compound	space group	case	method	remark	result	measured
tetragonal barium calcium molybdenum nitride BaCaMo2N2	P-4m2, #115	-	PET-MAD-S 1.6 (machine-learned potential)	-	volume 19.2 Å³ per atom	-
rhombohedral Ca2AuO2Br	R-3m, #166	-4.5% biaxial strain in the (0001) plane	SevenNet-0 (machine-learned potential)	-	energy relative to the unstrained cell 30.24 meV/atom; mean in-plane stress, positive in tension -5.461 GPa	-
monoclinic cesium silver cadmium oxide CsAgCdO2	C2/m, #12	-	DFT-LDA	doubtful: it includes the strain energy of another functional's geometry	formation energy -0.87 eV per atom	-
TiZr2Si2	P4/mbm	-	HSE06 hybrid DFT	-	calculated band gap 0.00 eV	-
InTeS	Cmcm	at 4.5 GPa	DFT (PBEsol)	doubtful: the k-mesh, or the interpolation on it, may be too coarse	lattice constant a 3.802 Å; lattice constant b 13.27 Å; lattice constant c 5.617 Å; mean distance to the nearest neighbour 2.640 Å; shortest distance from Te to its first shell of neighbours 2.818 Å; longest distance from Te to its first shell of neighbours 2.934 Å	-
cubic platinum zinc silver antimonide PtZnAgSb	F-43m, #216	-	r2SCAN meta-GGA	-	density of states within about 0.2 eV of the Fermi level 0.520 states/eV per atom; mean Fermi velocity 5.628 10⁵ m/s	-
monoclinic InGa2BAs2P2	Cm, #8	-	DFT-LDA	doubtful: the gap is so narrow that the bands may be inverted	hole mass (harmonic mean over directions) 0.102 m_e	-
tetragonal calcium iridium gallium nitride Ca2IrGaN	P4/mmm, #123	-	r2SCAN meta-GGA	-	volume 18.9 Å³ per atom	-
trigonal GaAl3N2P2	P3m1, #156	-	r2SCAN meta-GGA	without LO-TO splitting	highest zone-center phonon 713 cm⁻¹	-
tetragonal strontium cadmium oxide Sr2CdO3	I4/mmm, #139	-	DFT (PBEsol)	doubtful	hole mass (harmonic mean over directions) 1.239 m_e	-
Ga2AlN3	I-4m2	-1.5% biaxial strain in the (110) plane	PBEsol+D3(BJ)	-	calculated band gap 2.59 eV	Ga2AlN3 (alloy, P63mc): band gap = 4.09 eV (film, photoluminescence peak)
rhombohedral HgCd3S3Se	R3m, #160	-	DFT (PBEsol)	-	elastic constant C33 91.57 GPa; elastic constant C44 14.19 GPa; Poisson's ratio (Hill average) 0.370; longitudinal speed of sound in a polycrystal 3.739 km/s; transverse speed of sound in a polycrystal 1.698 km/s; elastic Debye temperature 193.2 K	-
tetragonal SrBe2PAs	I4mm, #107	-	HSE06 hybrid DFT	-	volume 17.5 Å³ per atom	-
tetragonal Na2AsH	I4mm, #107	-	MS2	-	calculated smallest direct gap 1.480 eV	-
monoclinic Mn4S3Se	Cm, #8	-	DFT (PBEsol)	not the ground state	magnetic moment 2.35 μB per atom	-
trigonal BaIrGeO6	P312, #149	-	HSEsol	not the ground state	largest spin moment on one atom 1.343 μB	-